Simulation summary

Compound; Symmetry; Theory; Result; experiment
CaRu4P12; Im-3; r²SCAN; "single-crystal elastic constant C11 280 GPa; single-crystal elastic constant C12 112 GPa; single-crystal elastic constant C44 107 GPa"; -
LaNi2Al3; Cmcm; r²SCAN; atomic volume 17 Å³ per atom; volume = 17.06 Å³/atom (diffraction)
Sr2FeTeO6; P-1; r2SCAN+U; "single-crystal elastic constant C11 217 GPa; single-crystal elastic constant C12 87.4 GPa; single-crystal elastic constant C13 99.3 GPa; single-crystal elastic constant C22 221 GPa; single-crystal elastic constant C23 94.3 GPa; single-crystal elastic constant C33 230 GPa"; -
Ba2PbF8; Cm; r²SCAN; "single-crystal elastic constant C44 36.3 GPa; single-crystal elastic constant C55 31.5 GPa; single-crystal elastic constant C66 40.2 GPa; single-crystal elastic constant C15 -5.8 GPa; single-crystal elastic constant C25 -2.8 GPa; single-crystal elastic constant C35 -8.5 GPa"; -
SrIr2Al5; Immm; r²SCAN; "single-crystal elastic constant C44 36.5 GPa; single-crystal elastic constant C55 45.1 GPa; single-crystal elastic constant C66 65.0 GPa"; -
K2Hg2Te2Se; C2/m; r2SCAN+rVV10; "hole effective mass along the b axis 0.34 m₀; effective hole mass m_h along the reciprocal axis a* 2.9 m₀; hole effective mass along the c axis 4.6 m₀"; -
BaYCuTe3; P21/m; r2SCAN+rVV10 shifted to the HSE06 gap; "long-wavelength limit of the optical refractive index n_∞ 2.75; high-frequency dielectric constant 7.55; 589 nm refractive index 3.14; double refraction at long wavelengths 0.126; 589 nm birefringence 0.280; absorption threshold for vertical transitions at α = 1 μm⁻¹ 1.96 eV"; -
U2PtSi3; Pmm2; r²SCAN; unsigned on-site spin magnetic moment (U, w/ SOC) 2.12 μ_B; -
Mg14HfZn; Amm2; r²SCAN; "density of states at the Fermi level with spin-orbit coupling 0.41 per eV per atom; E_coh (SOC) 1.93 eV atom⁻¹"; -
Cu3(P2O7)2; P-1; r²SCAN; magnetic moment 0.0 μB/atom; -
CaMo2Si2C; P4/mmm; r²SCAN; "average partial charge on calcium by Bader partitioning 1.41 e; average partial charge on molybdenum by Bader partitioning 0.63 e; average partial charge on silicon by Bader partitioning -0.60 e; average partial charge on carbon by Bader partitioning -1.47 e"; -
BaAg2MgV2O8; P-3; r²SCAN; atomic volume 14 Å³ per atom; -
Sc2FeAlC; P4/mmm; r²SCAN; "Fe–C nearest-neighbor distance 1.87 Å; Sc–C nearest-neighbor distance 2.28 Å; Sc–Al nearest-neighbor distance 2.95 Å"; -
K2YPuTe4; P2/m; HSE; theoretical E_gap 1.9 eV; -
VRh3In2; P4/mmm; r²SCAN; formation energy from the elements -0.5 eV atom⁻¹; -
Sr3Pd8In; R3m; r²SCAN; "average volume of strontium atoms by Bader partitioning 17.3 Å^3; average volume of palladium atoms by Bader partitioning 20.1 Å^3; average volume of indium atoms by Bader partitioning 21.3 Å^3"; -